* PbFe4As10O22 (P-1, #2), +1% isotropic strain within the (001) plane: r2SCAN+rVV10 (remark: not the ground state) V/N 14.8 Å³ per atom; vs measured: unstrained PbFe4As10O22 (P-1): volume = 15.02 Å³/atom (diffraction)